r2SCAN run on PbLaSbO6 in P312, no. 149, at 20 GPa finished: lattice constant a = 5.373 angstrom, cell length c = 4.712 angstrom, density = 7.946 g cm⁻³, average distance from each atom to its closest neighbor = 2.015 angstrom, shortest Pb–neighbor distance in the first coordination shell = 2.115 angstrom, first-shell Pb bond distance (max.) = 2.115 angstrom
rev-vdW-DF2 run on AgCuBa2 in R3m, no. 160 finished: atomic volume = 38 Å^3/atom
WC run on Cr3N in P6322 finished: mean density of states in a window of roughly ±0.2 eV centred on EF = 0.956 states/eV per atom
MACE-MPA-0 (machine-learned potential) run on dolomite-type BaB2SnO6 finished: ΔHf = -2.6 eV atom⁻¹
MACE-MPA-0+D3(BJ) (machine-learned potential) run on Ta2NaRbO6 in Fm-3m, no. 225 finished: Voigt–Reuss–Hill shear modulus = 115.8 GPa, Young's modulus (Voigt–Reuss–Hill average) = 288.4 GPa, stiffness matrix element C11 = 401.8 GPa, stiffness matrix element C12 = 81.51 GPa, stiffness matrix element C44 = 93.06 GPa, Poisson's ratio from the Hill-averaged bulk and shear moduli = 0.245
MACE-MPA-0 (machine-learned potential) run on InGeS in P4/nmm, no. 129, on the lattice of YGeS finished: lowest Γ-point phonon frequency excluding acoustic modes (imaginary reported as negative) = -47.97 cm⁻¹
MACE-MPA-0 (machine-learned potential) run on CuFeB2 in Imm2, no. 44 finished: K0 = 152 GPa
r2SCAN run on Ge3Si2C in Imm2, no. 44 finished: lattice constant a = 3.688 angstrom, unit-cell parameter b = 11.01 angstrom, cell length c = 5.206 angstrom, density = 4.495 g cm⁻³, average distance from each atom to its closest neighbor = 2.089 angstrom, mean bond length at the Ge site for 2-fold coordination = 2.287 angstrom
PBEsol0 run on Ga2BN2P in Imm2, no. 44 finished: calculated direct band gap = 3.009 eV
r2SCAN run on Ir2SbAsSe2 in P21, no. 4, -2.25% uniaxial strain along [001], other dimensions held finished: average distance from each atom to its closest neighbor = 2.486 angstrom, shortest Sb–neighbor distance in the first coordination shell = 2.550 angstrom, first-shell Sb bond distance (max.) = 2.569 angstrom
N12 run on cadmium(II) oxide (CdO) in R3m, no. 160 finished: calculated Eg = 0.0 eV [measured: CdO (phase not stated): band gap 0.84 eV (low-temperature data where available)]
HSE06 run on ZrTiGe in P4/nmm, no. 129, on the lattice of TiVGe finished: calculated Eg = 0.0 eV
LDA run on BaSr in Fd-3m finished: atomic volume = 51 Å^3/atom
revTPSS run on CsKTa2O6 in Fm-3m finished: me* = 0.39 m_0
LDA run on InMnNO in Pmc21, no. 26, on the lattice of MgInNO finished: mean density of states in a window of roughly ±0.2 eV centred on EF = 0.180 states/eV per atom, spin polarization P close to the Fermi level = 55.17 %, largest local magnetic moment (spin contribution) = 4.147 μ_B
HSE06 run on Mg2SeTe in R-3m, no. 166 finished: stiffness matrix element C13 = 32.21 GPa, stiffness matrix element C33 = 109.4 GPa, stiffness matrix element C44 = 38.03 GPa, Poisson's ratio from the Hill-averaged bulk and shear moduli = 0.230, longitudinal wave speed cL in a polycrystal = 4.869 km/s, vt (polycrystal) = 2.882 km/s
vdW-DF-C09 run on CdCa2IBr5 in Cm, no. 8, +2.4% uniaxial strain along [010] finished: atomic volume = 30 Å^3/atom
PBEsol run on Ba2AlNbO6 in P4/mmm finished: lowest Γ-point phonon frequency excluding acoustic modes (imaginary reported as negative) = 56.47 cm⁻¹
r2SCAN run on Rb2Sb2STe2Se in P1, no. 1 (remark: without LO-TO splitting) finished: highest optical phonon frequency at Γ = 333 cm⁻¹
MACE-MPA-0 (machine-learned potential) run on AgAuMgLa in R3m, no. 160 finished: lowest Γ-point phonon frequency excluding acoustic modes (imaginary reported as negative) = 70.23 cm⁻¹
r2SCAN run on Li3Au in Pm-3m, no. 221 finished: atomic volume = 15 Å^3/atom [measured: Li3Au (Fm-3m): volume 15.64 Å³/atom (diffraction)]
HSE06+D3(BJ) run on PdPtTe3Se in Cm, no. 8 finished: atomic volume = 22 Å^3/atom
MACE-MPA-0 (machine-learned potential) run on RbPN2 in Fd-3m, no. 227 (remark: without LO-TO splitting) finished: highest optical phonon frequency at Γ = 1152 cm⁻¹
HSE06 run on Ga2AgCo2 in P-3m1, no. 164 finished: magnetic moment = 0.8 μB per atom
HSE06 run on Mg5ZnO6 in P4/mmm, at 3 GPa finished: calculated direct band gap = 5.694 eV
r2SCAN run on CrB-type YGe finished: lowest Γ-point phonon frequency excluding acoustic modes (imaginary reported as negative) = 109.1 cm⁻¹
RPA@r²SCAN run on AgCu3Ti2 in P-6m2, no. 187 finished: energy relative to the composition-weighted average of TiCu2 and TiAg2 in their P6/mmm forms = 9.490 meV atom⁻¹
r2SCAN run on H4NF in P-43m, no. 215 (remark: without LO-TO splitting) finished: highest optical phonon frequency at Γ = 3146 cm⁻¹ [measured: H4NF (P63mc): highest zone-centre phonon 2876 cm⁻¹ (powder, Raman spectroscopy)]
HSE06 run on Ga2CuRh4Cr in P4/mmm, no. 123, at 2.5 GPa finished: mean density of states in a window of roughly ±0.4 eV centred on EF = 0.266 states/eV per atom, largest local magnetic moment (spin contribution) = 3.013 μ_B
PBEsol run on In3PAsBi in Imm2, no. 44, on the lattice of In3PAsSb finished: calculated Eg = 0.0 eV
MACE-MPA-0 (machine-learned potential) run on L21 Co2FeGe, +1.6% uniaxial strain along [111], other dimensions held (remark: without LO-TO splitting) finished: highest optical phonon frequency at Γ = 216 cm⁻¹
r²SCAN+SOC run on Ga4ZnSr in P6/mmm, no. 191 finished: ΔHf = -0.3 eV atom⁻¹